Simulation summary

Formula & Space group & System & Functional & Remark & Result & observed \\
\hline
monoclinic LiAsTe2 & C2/m & - & r²SCAN+rVV10 & - & E_f -0.37 eV/atom & - \\
Gd2Ti2O7 pyrochlore & - & - & Meep, on r²SCAN with the gap of HSE06 & - & wire-grid extinction ratio (ER) at λ = 193 nm 24.3 dB; 193 nm transmittance as a wire-grid polarizer 34 % & - \\
Rb6In23Sb17 & P3 & - & r²SCAN+rVV10 & - & ρ 5.32 g cm⁻³; energy above the convex hull of competing phases 40 meV/atom; atomization energy per atom 2.73 eV/atom & - \\
orthorhombic LaGaSnO5 & Pbam & - & r2SCAN meta-GGA & - & ρ 6.50 g cm⁻³; energy above the convex hull of competing phases 48 meV/atom; atomization energy per atom 5.57 eV/atom & - \\
Y2ThRu6 & C2/c & - & r2SCAN meta-GGA & - & DOS at the Fermi level 0.89 per eV per atom & - \\
alpha-Si3N4 & - & temperature: 300 & Boltzmann equation in PBEsol & - & directionally averaged lattice thermal conductivity κl at 300 K from the phonon BTE with PBEsol force constants 115.34 W m-1 K-1; smallest principal value of the PBEsol BTE lattice thermal conductivity tensor at 300 K 102.75 W m-1 K-1; PBEsol-BTE phonon thermal conductivity anisotropy factor (maximum/minimum) at T = 300 K 1.37; mean relative phonon linewidth at 300 K (BTE, PBEsol) 0.22 %; κC/(κP + κC) at T = 300 K (PBEsol phonon BTE) 0.44 % & thermal conductivity 59 W/(m K) (300 K) \\
rhombohedral Zn3SnGeTe5 & R3m & - & HSE06 hybrid DFT & - & calculated direct gap Eg^dir 1.46 eV; calculated band gap with SOC 1.21 eV & - \\
orthorhombic ScMgB4 & Pmma & - & r2SCAN meta-GGA & - & net spin moment 0.00 μB per atom & - \\
tetragonal ZnB2Se4(101) & I-4 & - & r²SCAN+rVV10 & may be polar & γ_surf 0.64 J/m² & - \\
zincblende BePo & - & - & HSE06 hybrid DFT & - & calculated electronic band gap 2.21 eV & - \\
KAsS2 & R-3 & - & r²SCAN+rVV10 & - & modulus of rigidity 8 GPa; tensile modulus 22 GPa & - \\
trigonal Y2InBi3 & P-3m1 & - & r2SCAN meta-GGA & - & bulk modulus B 52 GPa & - \\